First-principles data

[MACE-MPA-0 (machine-learned potential)] PbSnSi₂O₈ (space group #47): mean atomic volume = 11 Å3/atom
[PBE] Pd₂TaScGe₂ (space group #160): mean atomic volume = 19 Å3/atom
[MACE-MPA-0 (machine-learned potential)] γ-Nb₄N₃: mean atomic volume = 12 Å3/atom
[PBEsol] palladium ditelluride (space group #164), at 6 GPa: mean atomic volume = 23 Å3/atom; vs lab value: PdTe2 (P-3m1) at ambient pressure: volume = 23.90 Å³/atom (113 K, diffraction)